Computed values

Calculations on the niobium palladium germanide NbPdGe (P63mc, #186) with PET-MAD-S 1.6 (machine-learned potential) (remark: without LO-TO splitting) yield an ω_max(Γ) of 236 cm⁻¹.
Calculations on zinc-blende InN (-1.6% biaxial strain in the (001) plane) with PET-OMat-S+D3(BJ) (machine-learned potential) (remark: without LO-TO splitting) yield an ω_max(Γ) of 468 cm⁻¹. In experiments on InN (F-43m), the highest zone-centre phonon is 457 cm⁻¹ (film, Raman scattering).
Calculations on the lanthanum indium fluoride LaInF6 (Fm-3m, #225) (-1% biaxial strain in the (001) plane) with HSE (remark: without LO-TO splitting) yield an ω_max(Γ) of 609 cm⁻¹.
With GGA-PBEsol, we obtain for CuAuZnPbSe4 (I-4, #82) (on the lattice of CuAuZnGeSe4) (remark: without LO-TO splitting) an ω_max(Γ) of 253 cm⁻¹.
With GGA-PBEsol, we obtain for Mg2ZnTe3 (Cc) (remark: without LO-TO splitting) an ω_max(Γ) of 262 cm⁻¹.
With GGA-PBEsol, we obtain for La2PdCu intermetallic (Fm-3m, #225) (remark: without LO-TO splitting) an ω_max(Γ) of 106 cm⁻¹.
Calculations on ReB2 (P63/mmc) with HSE (remark: without LO-TO splitting) yield an ω_max(Γ) of 821 cm⁻¹.
Calculations on Hf4RhZn intermetallic (P4/mmm, #123) with GGA-PBEsol (remark: without LO-TO splitting) yield an ω_max(Γ) of 174 cm⁻¹.